DFT results

In experiments on Ba2OTe (P4/nmm) at ambient pressure, the band gap is 2.93 eV (single crystal, optical absorption edge). WC predicts that trigonal Ba₂OTe (space group P3m1) (under 4.5 GPa pressure) has a calculated min. direct gap of 0.876 eV.